Simulation summary

DFT-PBEsol gives Rb2TeCl3Br3 (space group R3m, #160) an average volume per atom of 32.1 Å³/atom.
DFT-PBEsol predicts that RuCuAl4 (space group P21/m, #11) (+3% axial strain in the [001] direction) (remark: doubtful) has a mean ε_trans of -0.777 %.
DFT-PBE gives Pb3ZrTi2O9 (space group Pm, #6) (-1.5% axial strain in the [010] direction) (remark: doubtful) an electron effective mass m* of 0.97 m_0.
DFT-r2SCAN gives a free-standing 2D crystal of gallium nitride a VBM depth below vacuum of 5.57 eV.
PET-OMAD-S (machine-learned potential) gives Ti2CdPb (space group Pmmm, #47) ((001) biaxial strain, ε = +0.75%) (remark: without LO-TO splitting) an ω_max(Γ) of 213 cm-1.
DFT-PBEsol predicts that B4 magnesium oxide ((0001) biaxial strain, ε = +2.25%) (remark: doubtful: it relaxed to a cell whose proportions differ from the given one's by over 8%) has an average volume per atom of 10.6 Å³/atom. Measurements on unstrained MgO (Fm-3m) find a volume of 9.35 Å³/atom (300 K, diffraction).
DFT (LDA) predicts that a free-standing 2D crystal of HfSSe (biaxial strain ε_∥ = +1%) has a ΔE vs. the undeformed cell of 1.633 meV/atom and an average in-plane stress σ_2D (+ tensile, − compressive) of 0.930 N/m.
SCAN predicts that RhAl3 (space group Pm-3m) has a density of states N(E) averaged over approximately E_F ± 0.2 eV of 0.288 states/eV per atom and a ⟨v_F⟩ of 6.854 10⁵ m/s.
DFT-r2SCAN gives Sn5SSe4 (space group Immm, #71) an average volume per atom of 26.7 Å³/atom.
DFT-PBE gives MnNi4 (space group I4/mmm, #139) a ΔH_f of 0.01 eV atom⁻¹.
PET-OMAD-S (machine-learned potential) predicts that ZrTa3Si4 (space group Pm) has a ΔH_f of -0.65 eV atom⁻¹.
PBE+U gives Mn6InO8 (space group R-3m, #166) an a-axis lattice constant of 6.881 Å and a lattice constant c of 16.73 Å.
PBE+D3 predicts that zinc telluride (space group P63mc, #186) has a lowest zone-center optical phonon frequency (negative if imaginary) of -45.71 cm-1.
PW91 gives ZrMnAuIn (space group P4mm, #99) ((110) biaxial strain, ε = +3%) a density of states N(E) averaged over approximately E_F ± 0.2 eV of 0.765 states/eV per atom, a ⟨v_F⟩ of 3.481 10⁵ m/s, a spin polarization near E_F of -47.27 % and a largest on-site spin moment of 3.380 μB.
PET-OMat-S (machine-learned potential) predicts that CoAg2Cu (space group P-6m2, #187) ((0001) biaxial strain, ε = +1%) has an average volume per atom of 14.9 Å³/atom.
DFT-PBEsol gives Cu3In2AlO6 (space group P-3m1, #164) ((10-10) biaxial strain, ε = -0.5%) (remark: doubtful) a direction-averaged hole mass m_h (harmonic mean) of 2.277 m_0.
HSE06@PBE predicts that a free-standing 2D crystal of arsenic trioxide has a calculated direct band gap of 5.463 eV.
SevenNet-l3i5 (machine-learned potential) predicts that NiAgAl3 (space group P3m1, #156) (remark: without LO-TO splitting) has an ω_max(Γ) of 348 cm-1.
HSE06@PBE predicts that germanium dioxide (space group P6322, #182) has a calculated band-gap energy of 4.95 eV. Measurements on GeO2 (rutile, P42/mnm) find a band gap of 4.6 eV (single crystal, spectroscopic ellipsometry).
PET-OMat-S (machine-learned potential) predicts that L10 NiFe (space group P4/mmm, #123) ((001) biaxial strain, ε = -1.5%) has an average volume per atom of 11.0 Å³/atom. In experiments on unstrained NiFe (P4/mmm), the volume is 11.49 Å³/atom (diffraction).
PET-OMat-S+D3(BJ) (machine-learned potential) predicts that TiZrS2Se2 (space group P3m1, #156) has a ΔH_f of -1.36 eV atom⁻¹.
AM05 gives boron nitride (space group Fm-3m, #225) an average volume per atom of 5.3 Å³/atom. In experiments on BN (F-43m), the volume is 5.91 Å³/atom (diffraction).
rSCAN predicts that a free-standing 2D crystal of InGaTe2 (remark: doubtful) has an electron affinity χ of 3.83 eV.
r2SCAN+D3(BJ) predicts that CaMg2Bi2 (space group P-3m1) (+1.5% uniaxial strain along [0001]) has a calculated band-gap energy of 1.17 eV.